Relaxed structures from a DFT study of interstitial Ar in CdS (P63mc)

They can include metastable forms and reference structures, such as a clean host or a free molecule. Learned potentials proposed many of the starting structures, and made any amorphous part.

A periodic cell (ArCd24S24), relaxed in r2SCAN+rVV10:
49
Lattice="8.2872 0 -6.7361 -4.1436 7.1769 -6.7361 4.1436 7.1769 6.7361" pbc="T T T"
Ar 4.142 7.184 -8.969
S 4.135 4.638 -7.552
S 1.932 8.443 -7.559
S 6.338 8.448 -7.544
Cd 8.243 2.412 -6.757
Cd -2.029 5.992 -6.751
Cd 2.06 5.98 -6.782
Cd 6.21 5.976 -6.786
Cd 4.127 9.565 -6.783
Cd 6.202 13.101 -6.764
S 2.074 6.008 -4.25
S 6.217 5.965 -4.253
S 4.178 9.574 -4.252
S 6.221 13.144 -4.25
S 4.041 2.429 -4.243
S 8.296 2.407 -4.244
S -2.044 5.986 -4.236
S 8.33 9.46 -4.241
S 0.098 9.655 -4.245
Cd 6.082 1.277 -3.467
Cd 0.016 4.795 -3.421
Cd 4.137 4.819 -3.419
Cd 8.299 4.783 -3.432
Cd 6.216 8.343 -3.422
Cd 2.124 8.385 -3.413
Cd -1.908 8.463 -3.434
Cd 8.307 11.796 -3.445
Cd 4.16 11.967 -3.429
S 2.017 1.201 -0.85
S -0.007 4.789 -0.886
S 4.1 4.816 -0.889
S 8.27 4.772 -0.894
S 6.193 8.318 -0.891
S 2.118 8.38 -0.884
S 4.148 11.952 -0.891
S 10.362 8.322 -0.846
S 0.034 11.992 -0.847
Cd 4.04 2.453 -0.034
Cd 6.195 5.938 -0.046
Cd 2.041 6.003 -0.038
Cd 8.264 9.451 -0.033
Cd 0.104 9.614 -0.029
Cd 4.175 9.572 -0.041
S 2.09 5.975 2.496
S 6.235 5.995 2.488
S 4.145 9.58 2.494
Cd 4.172 4.843 3.367
Cd 2.131 8.341 3.368
Cd 6.172 8.357 3.365

A periodic cell (ArCd48S48), relaxed in r2SCAN+rVV10:
97
Lattice="0 0 13.4722 12.4308 7.1769 0 0 14.3539 0" pbc="T T T"
Cd 2.067 5.969 0.001
Cd 6.225 5.978 0
Cd 4.139 9.574 0
Cd 10.364 13.146 0
Cd 2.082 13.151 0.001
Cd 6.207 13.155 0
Cd 8.293 16.75 0
S 0.007 2.397 2.515
S 2.084 5.954 2.535
S 6.237 5.997 2.534
S 0.005 9.446 2.473
S 4.123 9.57 2.534
S 8.185 9.628 2.472
S 10.356 13.132 2.534
S 2.084 13.151 2.519
S 6.204 13.174 2.534
S 8.316 16.748 2.534
S 4.25 16.803 2.474
S 10.357 20.326 2.513
Cd 10.207 8.46 3.305
Cd 0.006 11.778 3.317
Cd 2.232 15.637 3.325
Cd 0.004 4.768 3.353
Cd 4.172 4.815 3.376
Cd 2.092 8.333 3.378
Cd 6.18 8.374 3.377
Cd 4.139 11.964 3.354
Cd 8.269 11.992 3.378
Cd 10.348 15.511 3.377
Cd 6.259 15.553 3.377
Cd 8.304 19.143 3.352
Ar -0.001 14.351 4.536
S 4.183 4.807 5.905
S 2.069 8.317 5.906
S 6.167 8.393 5.906
S 12.426 11.941 5.893
S 4.127 11.964 5.894
S 8.24 11.985 5.906
S 10.355 15.496 5.906
S 6.255 15.57 5.905
S 8.296 19.14 5.892
S 2.22 1.281 5.966
S 10.203 8.456 5.955
S 12.428 18.96 5.961
Cd 2.078 5.929 6.734
Cd 6.246 6.008 6.733
Cd 10.368 5.986 6.725
Cd 12.422 9.548 6.728
Cd 4.094 9.578 6.735
Cd 10.345 13.108 6.733
Cd 2.055 13.162 6.729
Cd 6.177 13.186 6.734
Cd 8.329 16.754 6.734
Cd 4.254 2.455 6.811
Cd 8.171 9.63 6.807
Cd 12.428 16.612 6.809
S -0.001 2.377 9.266
S 2.074 5.961 9.266
S 6.228 5.987 9.266
S 0.001 9.534 9.331
S 4.128 9.571 9.268
S 8.26 9.582 9.329
S 10.357 13.139 9.266
S 2.063 13.16 9.267
S 6.203 13.165 9.267
S 8.303 16.747 9.266
S 4.172 16.759 9.333
S 10.369 20.336 9.264
Cd 0 4.768 10.092
Cd 4.158 4.806 10.112
Cd 2.085 8.344 10.112
Cd 6.188 8.37 10.11
Cd 10.351 8.373 10.095
Cd 0.001 11.95 10.094
Cd 4.133 11.964 10.095
Cd 8.273 11.983 10.11
Cd 6.244 15.547 10.112
Cd 10.347 15.522 10.111
Cd 2.079 15.551 10.093
Cd 8.298 19.14 10.091
S 0 4.787 12.624
S 4.148 4.8 12.642
S 2.086 8.356 12.642
S 6.197 8.364 12.64
S 10.363 8.368 12.635
S 0.003 11.963 12.634
S 4.148 11.956 12.626
S 8.283 11.977 12.64
S 2.069 15.544 12.633
S 6.233 15.542 12.642
S 10.346 15.534 12.641
S 8.282 19.132 12.623
Cd 0.001 9.559 13.404
Cd 8.28 9.57 13.402
Cd 4.15 16.747 13.404
Cd 0.002 2.399 13.469
Cd 10.351 20.324 13.465

A periodic cell (ArCd24S24), relaxed in r2SCAN+rVV10:
49
Lattice="8.2872 0 -6.7361 -4.1436 7.1769 -6.7361 4.1436 7.1769 6.7361" pbc="T T T"
Cd 6.079 8.35 -9.871
S 2.173 8.348 -7.826
S 4.112 4.723 -7.61
S 6.018 8.3 -7.342
Cd 2.098 5.99 -6.836
Cd 6.154 5.896 -6.693
Cd -2.135 6.004 -6.657
Cd 4.007 9.598 -6.615
Ar -0.03 7.934 -5.548
S 8.387 2.415 -4.355
S 8.239 9.568 -4.403
S 2.102 6.017 -4.258
S 4.127 2.387 -4.154
S 6.25 5.976 -4.165
S 6.141 13.106 -4.2
S -2.157 6.001 -4.108
S 4.074 9.576 -4.103
Cd 6.347 1.174 -3.633
Cd 8.298 4.735 -3.362
Cd 0.003 4.886 -3.388
Cd 4.138 4.867 -3.44
Cd 6.238 8.418 -3.438
Cd 10.26 8.443 -3.438
Cd 8.23 11.873 -3.434
Cd 4.061 11.984 -3.325
Cd 2.128 8.316 -3.13
S -0.031 9.621 -3.087
Cd 4.102 2.334 -1.189
S 1.919 1.121 -1.1
S -0.034 4.817 -0.856
S 4.078 4.779 -0.875
S 6.187 8.372 -0.871
S 10.281 8.41 -0.874
S 8.241 4.751 -0.84
S 4.089 12.019 -0.798
S -0.079 12.125 -0.671
S 2.157 8.272 -0.603
Cd -0.054 9.575 -0.355
Cd -0.025 2.403 -0.162
Cd 6.171 5.962 -0.11
Cd 10.233 6.043 0.012
Cd 4.164 9.622 0.002
Cd 8.227 9.552 0.008
Cd 2.024 5.884 0.118
S 6.165 5.918 2.42
S 4.065 9.673 2.529
S 2.053 6.002 2.623
Cd 6.068 8.311 3.106
Cd 4.13 4.908 3.505

A periodic cell (ArCd24S24), relaxed in HSE06:
49
Lattice="8.2872 0 -6.7361 -4.1436 7.1769 -6.7361 4.1436 7.1769 6.7361" pbc="T T T"
Ar 4.142 7.184 -8.969
S 4.135 4.638 -7.552
S 1.932 8.443 -7.559
S 6.338 8.448 -7.544
Cd 8.243 2.412 -6.757
Cd -2.029 5.992 -6.751
Cd 2.06 5.98 -6.782
Cd 6.21 5.976 -6.786
Cd 4.127 9.565 -6.783
Cd 6.202 13.101 -6.764
S 2.074 6.008 -4.25
S 6.217 5.965 -4.253
S 4.178 9.574 -4.252
S 6.221 13.144 -4.25
S 4.041 2.429 -4.243
S 8.296 2.407 -4.244
S -2.044 5.986 -4.236
S 8.33 9.46 -4.241
S 0.098 9.655 -4.245
Cd 6.082 1.277 -3.467
Cd 0.016 4.795 -3.421
Cd 4.137 4.819 -3.419
Cd 8.299 4.783 -3.432
Cd 6.216 8.343 -3.422
Cd 2.124 8.385 -3.413
Cd -1.908 8.463 -3.434
Cd 8.307 11.796 -3.445
Cd 4.16 11.967 -3.429
S 2.017 1.201 -0.85
S -0.007 4.789 -0.886
S 4.1 4.816 -0.889
S 8.27 4.772 -0.894
S 6.193 8.318 -0.891
S 2.118 8.38 -0.884
S 4.148 11.952 -0.891
S 10.362 8.322 -0.846
S 0.034 11.992 -0.847
Cd 4.04 2.453 -0.034
Cd 6.195 5.938 -0.046
Cd 2.041 6.003 -0.038
Cd 8.264 9.451 -0.033
Cd 0.104 9.614 -0.029
Cd 4.175 9.572 -0.041
S 2.09 5.975 2.496
S 6.235 5.995 2.488
S 4.145 9.58 2.494
Cd 4.172 4.843 3.367
Cd 2.131 8.341 3.368
Cd 6.172 8.357 3.365

A periodic cell (ArCd24S24), relaxed in DD-RSH-CAM:
49
Lattice="8.2872 0 -6.7361 -4.1436 7.1769 -6.7361 4.1436 7.1769 6.7361" pbc="T T T"
Ar 4.142 7.184 -8.969
S 4.135 4.638 -7.552
S 1.932 8.443 -7.559
S 6.338 8.448 -7.544
Cd 8.243 2.412 -6.757
Cd -2.029 5.992 -6.751
Cd 2.06 5.98 -6.782
Cd 6.21 5.976 -6.786
Cd 4.127 9.565 -6.783
Cd 6.202 13.101 -6.764
S 2.074 6.008 -4.25
S 6.217 5.965 -4.253
S 4.178 9.574 -4.252
S 6.221 13.144 -4.25
S 4.041 2.429 -4.243
S 8.296 2.407 -4.244
S -2.044 5.986 -4.236
S 8.33 9.46 -4.241
S 0.098 9.655 -4.245
Cd 6.082 1.277 -3.467
Cd 0.016 4.795 -3.421
Cd 4.137 4.819 -3.419
Cd 8.299 4.783 -3.432
Cd 6.216 8.343 -3.422
Cd 2.124 8.385 -3.413
Cd -1.908 8.463 -3.434
Cd 8.307 11.796 -3.445
Cd 4.16 11.967 -3.429
S 2.017 1.201 -0.85
S -0.007 4.789 -0.886
S 4.1 4.816 -0.889
S 8.27 4.772 -0.894
S 6.193 8.318 -0.891
S 2.118 8.38 -0.884
S 4.148 11.952 -0.891
S 10.362 8.322 -0.846
S 0.034 11.992 -0.847
Cd 4.04 2.453 -0.034
Cd 6.195 5.938 -0.046
Cd 2.041 6.003 -0.038
Cd 8.264 9.451 -0.033
Cd 0.104 9.614 -0.029
Cd 4.175 9.572 -0.041
S 2.09 5.975 2.496
S 6.235 5.995 2.488
S 4.145 9.58 2.494
Cd 4.172 4.843 3.367
Cd 2.131 8.341 3.368
Cd 6.172 8.357 3.365
